First-principles data

Task: estimate the r2SCAN+D3(BJ) result for Sn5MgO6 [P4mm].
Answer: a-axis lattice constant 3.820 Å, unit-cell edge length c 14.22 Å, calculated density 5.713 g/cm3, nearest-neighbor distance averaged over all atoms 2.154 Å, d_min(O–first shell) 1.962 Å and first-shell O bond distance (max.) 2.248 Å

Task: estimate the r2SCAN+rVV10 result for InB2N3 [Fmm2].
Answer: a-axis lattice constant 6.283 Å, length of lattice vector b 8.473 Å, unit-cell edge length c 4.876 Å, calculated density 4.566 g/cm3 and nearest-neighbor distance averaged over all atoms 1.558 Å

Task: estimate the PBEsol result for pyrochlore Cd2O7Os2 (-1% axial strain in the [111] direction).
Answer: a-axis lattice constant 10.17 Å, calculated density 9.053 g/cm3, nearest-neighbor distance averaged over all atoms 2.001 Å, d_min(Cd–first shell) 2.191 Å, first-shell Cd bond distance (max.) 2.206 Å and mean transverse strain ε_trans 0.284 %
When unstrained Cd2O7Os2 (pyrochlore, Fd-3m) is measured, a = 10.165 Å (single crystal, 295 K, single-crystal X-ray diffraction).

Task: estimate the r2SCAN result for hcp Ir (external pressure of 10 GPa).
Answer: a-axis lattice constant 2.712 Å, unit-cell edge length c 4.395 Å, calculated density 22.79 g/cm3, nearest-neighbor distance averaged over all atoms 2.699 Å, d_min(Ir–first shell) 2.699 Å and first-shell Ir bond distance (max.) 2.712 Å
In experiments on Ir (ccp, Fm-3m) at ambient pressure, the density is 22.65 g/cm³ (293 K).

Q: What does PBE give for Al5Mo3 [P4/mmm]?
A: The a-axis lattice constant is 3.827 Å, the unit-cell edge length c is 8.372 Å, the calculated density is 5.725 g/cm3 and the nearest-neighbor distance averaged over all atoms is 2.706 Å.

Q: What does PBE+U give for zircon-type O4SmV?
A: The a-axis lattice constant is 7.353 Å and the unit-cell edge length c is 6.443 Å.
Measurements on it find a = 7.22, c = 6.35 Å (ZrSiO4 type).

Q: What does r2SCAN give for ZrNb2TaSi8 [C222] (+2.4% biaxial strain in the (001) plane)?
A: The a-axis lattice constant is 4.979 Å, the length of lattice vector b is 8.930 Å, the unit-cell edge length c is 8.400 Å, the calculated density is 6.071 g/cm3, the nearest-neighbor distance averaged over all atoms is 2.604 Å and the d_min(Zr–first shell) is 2.685 Å.

Task: estimate the PBE+U result for Ca4Mn3O10 [I4/mmm].
Answer: a-axis lattice constant 3.785 Å and unit-cell edge length c 26.83 Å

Q: What does PBEsol give for Ir3O8W [R-3] (+1.2% equibiaxial strain in (0001))?
A: The a-axis lattice constant is 7.017 Å, the unit-cell edge length c is 8.374 Å, the calculated density is 12.40 g/cm3, the nearest-neighbor distance averaged over all atoms is 1.997 Å, the d_min(W–first shell) is 1.983 Å and the first-shell W bond distance (max.) is 1.983 Å.

Task: estimate the PBEsol result for ILa2Mn2 [P-6m2].
Answer: a-axis lattice constant 3.895 Å, unit-cell edge length c 9.299 Å, calculated density 6.994 g/cm3, nearest-neighbor distance averaged over all atoms 2.808 Å, d_min(I–first shell) 3.414 Å and first-shell I bond distance (max.) 3.414 Å

Task: estimate the PBE result for K2TaSbO6 [Fm-3m] (at 9 GPa).
Answer: a-axis lattice constant 7.914 Å, calculated density 6.391 g/cm3 and nearest-neighbor distance averaged over all atoms 2.141 Å

Q: What does PBE give for Al2Ga [P-3m1]?
A: The a-axis lattice constant is 2.892 Å, the unit-cell edge length c is 7.083 Å, the calculated density is 4.004 g/cm3, the nearest-neighbor distance averaged over all atoms is 2.871 Å, the d_min(Ga–first shell) is 2.892 Å and the first-shell Ga bond distance (max.) is 2.907 Å.

Task: estimate the LDA result for Fe7Ni [C2/m].
Answer: a-axis lattice constant 9.111 Å, length of lattice vector b 7.798 Å, unit-cell edge length c 2.375 Å, calculated density 8.979 g/cm3, nearest-neighbor distance averaged over all atoms 2.372 Å and β (conventional cell) 99.82 degrees

Task: estimate the PBEsol result for PbS2Zn [R-3m].
Answer: a-axis lattice constant 3.823 Å, unit-cell edge length c 19.29 Å, calculated density 6.869 g/cm3 and nearest-neighbor distance averaged over all atoms 2.654 Å

Q: What does PBE give for a sheet of Al2GeI2Pb?
A: The a-axis lattice constant is 4.088 Å, the nearest-neighbor distance averaged over all atoms is 2.865 Å and the separation of the outermost nuclei along the surface normal is 8.587 Å.

Task: estimate the r2SCAN+rVV10 result for Al3B4N7 [Cm] (external pressure of 2 GPa).
Answer: a-axis lattice constant 7.306 Å, length of lattice vector b 6.192 Å, unit-cell edge length c 7.261 Å, calculated density 2.581 g/cm3 and nearest-neighbor distance averaged over all atoms 1.516 Å